vdW-DF gives RuNi2Cd (Fm-3m) a mean density of states in a window of roughly ±0.2 eV centred on EF of 1.434 states/eV per atom, a mean carrier speed at the Fermi energy of 1.709 10⁵ m/s, a spin polarization around the Fermi energy of -59.69 % and a max. atomic spin moment ms of 1.416 Bohr magnetons.
PBE gives InGaSbCl (P3m1) (on the lattice of InGaSbBr) a mean density of states in a window of roughly ±0.2 eV centred on EF of 0.264 states/eV per atom.
PBE+D3(BJ) predicts that Bi1 Li1 O1 S1 (P4/nmm, tetragonal) has a G_VRH of 40.97 GPa, an E_VRH of 103.7 GPa, a C11 of 150.0 GPa, a C12 of 62.80 GPa and a C13 of 44.57 GPa.
LDA gives F2 O1 Ti1 (P4/mmm, tetragonal) (at 1.5 GPa) (remark: doubtful) a conduction-band effective mass of 1.29 m₀.
MS2 gives Zr2TiNbC2Si2 (Pmm2) a mean density of states in a window of roughly ±0.2 eV centred on EF of 0.484 states/eV per atom.
SevenNet-l3i5 (machine-learned potential) predicts that Ti2YAl3O9 (titanium yttrium aluminum oxide) (Cmmm, orthorhombic) has a formation enthalpy of -2.59 eV/atom.
PET-OMAD-S (machine-learned potential) predicts that CuAl (Pm-3m) has a formation enthalpy of -0.16 eV/atom. As measured, CuAl (C2/m) has a formation enthalpy of -9.5 kcal/mol (298 K).
PBE+D3 gives As2 B1 Ga1 (P3m1, trigonal) a volume per atom of 18.5 Å3/atom.
LDA predicts that B2 HfRu (Pm-3m) has a mean density of states in a window of roughly ±0.2 eV centred on EF of 0.236 states/eV per atom and a mean carrier speed at the Fermi energy of 6.824 10⁵ m/s.
PBE gives YGa3N4 (yttrium gallium nitride) (P3m1, trigonal) a calculated energy gap of 1.40 eV.
PBEsol predicts that Al1 As1 Ga1 N1 (P3m1, trigonal) (-1% biaxial strain in the (0001) plane) has a unit-cell edge length a of 3.525 Å, a unit-cell edge length c of 6.020 Å, a crystal density of 4.758 g/cc, an average distance from each atom to its closest neighbor of 2.053 Å, a shortest Ga–neighbor distance in the first coordination shell of 2.104 Å and a distance from Ga to its farthest first-shell neighbor of 2.104 Å.
MACE-MPA-0 (machine-learned potential) gives LiTi2Se4 (Fd-3m) a formation enthalpy of -1.15 eV/atom.
r2SCAN predicts that Pb2SnNb3O9 (P-3m1) (-1.6% biaxial strain in the (0001) plane) has a mean density of states in a window of roughly ±0.4 eV centred on EF of 0.349 states/eV per atom, a strain energy of 1.495 meV atom⁻¹ and a mean in-plane stress (negative in compression) of -1.242 GPa.
MS2 gives the Co-Cu-Al compound Co2CuAl (P-6m2, hexagonal) (remark: doubtful: it includes the strain energy of another functional's geometry) a formation enthalpy of -0.09 eV/atom.
GW (G0W0 from PBE) predicts that Cu2GaAlO4 (P-3m1) (-1.2% biaxial strain in the (0001) plane) (remark: doubtful: the step to a band edge, which was taken from another method's bands, may not hold here) has a calculated energy gap of 2.53 eV. As measured, unstrained CuAl0.5Ga0.5O2 (alloy, R-3m) has a band gap of 2.84 eV (optical absorption).
HSE06@PBE predicts that K4NaCl5 (C2/m) (-1% biaxial strain in the (001) plane) has a calculated min. direct gap of 6.317 eV.
PET-OMat-S (machine-learned potential) predicts that the Mn-Co-Ni compound MnCoNi6 (R-3m, rhombohedral) has a C11 of 292.0 GPa, a C12 of 135.7 GPa, a C13 of 77.73 GPa, a C33 of 346.5 GPa and a C44 of 19.40 GPa.
LDA gives Al2 Ge2 S5 (P-3m1, trigonal) a G_VRH of 22.08 GPa, an E_VRH of 57.92 GPa, a C11 of 113.4 GPa, a C12 of 58.70 GPa, a C13 of 23.71 GPa and a C33 of 60.55 GPa.
rev-vdW-DF2 gives PbGeS2 (Pmc21) (remark: doubtful) a harmonic average of the effective mass of holes over crystal directions of 0.764 m₀.
GW (G0W0 from PBE) predicts that scheelite-type NaO4I has a calculated energy gap of 4.32 eV.
PBE predicts that MgCdZn2O4 (magnesium cadmium zinc oxide) (P1, triclinic) (remark: doubtful: it relaxed to a cell whose proportions differ from the given one's by over 8%) has a harmonic average of the effective mass of holes over crystal directions of 0.630 m₀ and a relative energy vs. Amm2 ordering of -5.383 meV atom⁻¹.
PBE predicts that Mn2Rh3C4 (manganese rhodium carbide) (P63/mmc, hexagonal) has a unit-cell edge length a of 3.156 Å and a unit-cell edge length c of 20.49 Å.
MACE-MPA-0 (machine-learned potential) predicts that PtNi3GeSi3 (Pm) (remark: without LO-TO splitting) has a top zone-centre optical mode of 393 1/cm.
PET-MAD-S 1.6 (machine-learned potential) predicts that Zn2PbP2 (zinc lead phosphide) (P-4m2, tetragonal) has a K0 of 70 GPa.
PBEsol predicts that Li2TiMoO6 (P4/mmm) (remark: doubtful) has a mean density of states in a window of roughly ±0.2 eV centred on EF of 0.069 states/eV per atom.
PBE gives Ga1 Ge2 Sc1 Te5 (P3m1, trigonal) (on the lattice of ScGe2SbTe5) a mean density of states in a window of roughly ±0.2 eV centred on EF of 0.373 states/eV per atom.
LDA predicts that Mn2Fe5CoB4 (manganese iron cobalt boride) (Pm, monoclinic) (remark: doubtful) has a net spin moment of 0.56 μB per atom.
GFN1-xTB (tight binding) predicts that As8 B1 In7 (Pmm2, orthorhombic) has a volume per atom of 25.1 Å3/atom.
MACE-MPA-0+D3(BJ) (machine-learned potential) gives Cu2InAlO4 (copper indium aluminum oxide) (P-3m1, trigonal) (+1.2% uniaxial strain along [1-100]) (remark: without LO-TO splitting) a top zone-centre optical mode of 731 1/cm.
rSCAN gives Pt2 S7 Se1 Sn2 (Cm, monoclinic) a conduction-band effective mass of 0.45 m₀.
rigid-ion Morse (force field) gives O8 Si2 Sn1 Zr1 (Immm, orthorhombic) (-4.5% biaxial strain in the (001) plane) a strain energy of 109.1 meV atom⁻¹ and a mean in-plane stress (negative in compression) of -41.31 GPa.
PBE gives As1 Co3 P1 V3 (C2, monoclinic) a unit-cell edge length a of 12.49 Å, a lattice constant b of 4.921 Å, a unit-cell edge length c of 8.942 Å and a lattice angle β of the conventional cell of 134.2 °.